Within DFT-LDA, orthorhombic Li6Cl4IBr (Cmmm) is found to have a formation energy of -1.98 eV per atom. In experiments on undoped YPO4 (I41/amd), the optical gap is 8.55 eV (powder, 7 K, exciton peak in VUV luminescence excitation spectrum). Within DFT-LDA, a neutral vacancy on the phosphorus sublattice (VP) in xenotime yttrium(III) phosphate (cell size N_atoms = 36) is found to have a theoretical largest energy gap near the Fermi level of 3.221 eV and a theoretical E_LUMO − E_HOMO of 0.322 eV. Within MACE-MPA-0+D3(BJ) (machine-learned potential), a (100)-oriented monoclinic zinc tin trioxide surface (C2/m) (19.0 Å thick) is found to have a surface energy per unit area of 0.95 J/m². Within rev-vdW-DF2, rhombohedral CdGeHf2Cl12 (R-3m) is found to have a formation energy of -1.57 eV per atom. Within DFT-LDA, a cadmium dopant on an aluminum site (CdAl) (site 2 of 2) in monoclinic ScInAl4N6 (Cm) (25% Cd-doped) is found to have a theoretical largest energy gap near the Fermi level of 1.716 eV and a theoretical E_LUMO − E_HOMO of 0.000 eV. Within GGA-PBEsol, a (11-20)-oriented rhombohedral LiNiOS surface (R3m) (9.1 Å thick) is found to have a density of states within about 0.2 eV of the Fermi energy of 0.422 states/eV per atom. A two-dimensional (2D) nanosheet of 3R-niobium(IV) sulfide (thickness 1 layer) was studied in DFT-LDA, where its work function φ equals 6.31 eV. Within r²SCAN, a (010)-oriented orthorhombic sodium bismuth disulfide surface (Fdd2) (8.7 Å thick) is found to have an ionization potential (IP) of 4.90 eV. Within GGA-PBEsol, a (001)-oriented cubic zirconium dodecaboride surface (Fm-3m) (3.7 Å thick) is found to have a surface energy per unit area of 3.90 J/m². Experiment gives Rb3Sb (P63/mmc) an ionisation energy of 2.2 eV (film, effective photoemission threshold of photocathode). a (0001)-oriented hexagonal trirubidium antimonide surface (P63/mmc) (11.1 Å thick) was studied in GGA-PBEsol, where its ionization potential (IP) equals 2.12 eV. Within r²SCAN, monoclinic titanium orthosilicate (P2/c) (remark: doubtful: it includes the strain energy of another functional's geometry) is found to have a formation energy of -3.05 eV per atom. Within LAK, an iridium dopant on a platinum site (IrPt) in sperrylite (platinum diarsenide) (1-in-8 replacement) (remark: doubtful: it includes the strain energy of another functional's geometry) is found to have an energy of substitution of 0.25 eV.